shandite Co<sub>3</sub>Sn<sub>2</sub>S<sub>2</sub>
functional: AM05
longitudinal sound velocity: 5.27 km s⁻¹
transverse sound speed c<sub>T</sub>: 2.99 km s⁻¹
Θ<sub>D</sub>: 401 K

EuO in Fm-3m
functional: DFT (r2SCAN)
longitudinal sound velocity: 4.72 km s⁻¹
transverse sound speed c<sub>T</sub>: 2.74 km s⁻¹

hexagonal ReB2 in P63/mmc
functional: revTPSS
longitudinal sound velocity: 7.62 km s⁻¹
transverse sound speed c<sub>T</sub>: 4.74 km s⁻¹
Θ<sub>D</sub>: 744 K
experiment: Debye temperature = 738 K (polycrystal, 300 K, from elastic constants, resonant ultrasound spectroscopy)

chalcopyrite ZnSnAs<sub>2</sub>
functional: DFT (r2SCAN)
longitudinal sound velocity: 4.48 km s⁻¹
transverse sound speed c<sub>T</sub>: 2.55 km s⁻¹
Θ<sub>D</sub>: 285 K
experiment: transverse speed of sound = 2.49 km/s, Debye temperature = 271 K (from data near 4 K, thermal conductivity)

CrB-type NbB
functional: DFT (PBE)
longitudinal sound velocity: 8.41 km s⁻¹
transverse sound speed c<sub>T</sub>: 5.17 km s⁻¹
Θ<sub>D</sub>: 751 K
experiment: Debye temperature = 566 K (0 K)

EuIn<sub>2</sub>As<sub>2</sub> in P6<sub>3</sub>/mmc, No. 194
functional: DFT (PBEsol)
longitudinal sound velocity: 3.66 km s⁻¹
transverse sound speed c<sub>T</sub>: 2.05 km s⁻¹
Θ<sub>D</sub>: 227 K

tetragonal CaWO<sub>4</sub>
functional: BLYP
longitudinal sound velocity: 4.40 km s⁻¹
transverse sound speed c<sub>T</sub>: 2.34 km s⁻¹
Θ<sub>D</sub>: 322 K
experiment: longitudinal speed of sound = 4.553 km/s (tetragonal, 295 K, Hill average of single-crystal elastic constants), transverse speed of sound = 2.465 km/s (tetragonal, 295 K, Hill average of measured adiabatic single-crystal elastic constants), Debye temperature = 349.5 K (tetragonal, 293 K, from elastic constants, Hill average of measured adiabatic single-crystal elastic constants)

rock-salt NaBr
functional: OFR2
longitudinal sound velocity: 3.60 km s⁻¹
transverse sound speed c<sub>T</sub>: 2.06 km s⁻¹
Θ<sub>D</sub>: 230 K
experiment: longitudinal speed of sound = 3.357 km/s (rock salt, 298 K, Hill average of single-crystal elastic constants, ultrasonic pulse), transverse speed of sound = 1.885 km/s (298 K), Debye temperature = 225 K (cubic, single crystal)

Mg2Si in Fm-3m
functional: vdW-DF-cx
longitudinal sound velocity: 7.63 km s⁻¹
transverse sound speed c<sub>T</sub>: 4.82 km s⁻¹
Θ<sub>D</sub>: 569 K
experiment: Debye temperature = 398 K

half-Heusler TiNiSn in F-43m, No. 216
functional: PBE+D3
longitudinal sound velocity: 5.65 km s⁻¹
transverse sound speed c<sub>T</sub>: 3.17 km s⁻¹
Θ<sub>D</sub>: 409 K
experiment: Debye temperature = 417 K (calorimetric, low-temperature specific heat)

AlAs
functional: vdW-DF3-opt2
longitudinal sound velocity: 5.81 km s⁻¹
transverse sound speed c<sub>T</sub>: 3.33 km s⁻¹
Θ<sub>D</sub>: 384 K
experiment: longitudinal speed of sound = 5.7 km/s (approximate, derived from GaAs/AlAs superlattice line frequencies with elastic model, along growth axis, Raman folded acoustic phonons), Debye temperature = 417 K (sphalerite)

B<sub>4</sub>C in Cm, No. 8
functional: SCAN
longitudinal sound velocity: 14.5 km s⁻¹
transverse sound speed c<sub>T</sub>: 9.19 km s⁻¹
Θ<sub>D</sub>: 1555 K
experiment: B4C (R-3m): longitudinal speed of sound = 14.3 km/s, transverse speed of sound = 8.74 km/s (ceramic, density 2.51 g/cm3); B4C (rhombohedral, R-3m): Debye temperature = 1300 K

monoclinic Fe<sub>4</sub>Al<sub>13</sub>
functional: RPBE
longitudinal sound velocity: 7.50 km s⁻¹
transverse sound speed c<sub>T</sub>: 4.38 km s⁻¹
Θ<sub>D</sub>: 589 K

Cr3Ir in Pm-3n
functional: r2SCAN+D4
longitudinal sound velocity: 5.44 km s⁻¹
transverse sound speed c<sub>T</sub>: 3.16 km s⁻¹
Θ<sub>D</sub>: 442 K
experiment: Debye temperature = 449 K (calorimetric, specific heat)

1T-NiTe<sub>2</sub>
functional: r2SCAN+D4
longitudinal sound velocity: 3.37 km s⁻¹
transverse sound speed c<sub>T</sub>: 1.83 km s⁻¹
Θ<sub>D</sub>: 201 K

half-Heusler ZrCoSb in F-43m
functional: BEEF-vdW
longitudinal sound velocity: 5.44 km s⁻¹
transverse sound speed c<sub>T</sub>: 3.11 km s⁻¹
Θ<sub>D</sub>: 384 K
experiment: longitudinal speed of sound = 5.545 km/s (polycrystal, 96% dense, ultrasonic pulse-echo), transverse speed of sound = 3.123 km/s (polycrystal, 96% dense, ultrasonic pulse-echo), Debye temperature = 392 K (polycrystal, from elastic constants, from speeds of sound)

zinc-blende BP in F-43m, No. 216
functional: revTPSS
longitudinal sound velocity: 11.3 km s⁻¹
transverse sound speed c<sub>T</sub>: 7.39 km s⁻¹
Θ<sub>D</sub>: 1061 K
experiment: Debye temperature = 985 K

Ni<sub>3</sub>TeO<sub>6</sub> in R3, No. 146
functional: AM05
longitudinal sound velocity: 6.57 km s⁻¹
transverse sound speed c<sub>T</sub>: 3.35 km s⁻¹
Θ<sub>D</sub>: 514 K

Ni
functional: rVV10
longitudinal sound velocity: 6.07 km s⁻¹
transverse sound speed c<sub>T</sub>: 3.26 km s⁻¹
Θ<sub>D</sub>: 481 K
experiment: longitudinal speed of sound = 5.6 km/s (approximate), transverse speed of sound = 3 km/s (isotropic), Debye temperature = 375 K (fcc, mean value)

PrNi5 in P6/mmm
functional: RPBE
longitudinal sound velocity: 5.01 km s⁻¹
transverse sound speed c<sub>T</sub>: 2.68 km s⁻¹
Θ<sub>D</sub>: 363 K
experiment: Debye temperature = 230 K (hexagonal)

NaI in Fm-3m
functional: vdW-DF3-opt2
longitudinal sound velocity: 2.87 km s⁻¹
transverse sound speed c<sub>T</sub>: 1.64 km s⁻¹
Θ<sub>D</sub>: 167 K
experiment: longitudinal speed of sound = 2.72 km/s (298 K), transverse speed of sound = 1.518 km/s (NaCl structure, polycrystal, derived from elastic constants and density, VRH average), Debye temperature = 164 K (cubic, single crystal)

LiF in Fm-3m
functional: MS2
longitudinal sound velocity: 7.46 km s⁻¹
transverse sound speed c<sub>T</sub>: 4.51 km s⁻¹
Θ<sub>D</sub>: 741 K
experiment: longitudinal speed of sound = 7.154 km/s (rock salt, 298 K, adiabatic, Hill average from single-crystal constants, ultrasonic pulse), transverse speed of sound = 4.29 km/s (298 K), Debye temperature = 732 K (calorimetric, low-temperature specific heat)

C15 CsBi<sub>2</sub>
functional: r2SCAN+rVV10
longitudinal sound velocity: 2.46 km s⁻¹
transverse sound speed c<sub>T</sub>: 1.22 km s⁻¹
Θ<sub>D</sub>: 121 K
experiment: Debye temperature = 123 K (single crystal, calorimetric, low-temperature specific heat)

C15 ZrZn<sub>2</sub> in Fd-3m, No. 227
functional: vdW-DF-cx
longitudinal sound velocity: 5.16 km s⁻¹
transverse sound speed c<sub>T</sub>: 2.91 km s⁻¹
Θ<sub>D</sub>: 381 K
experiment: Debye temperature = 340 K (single crystal, calorimetric, T^3 term of the specific heat below 7 K)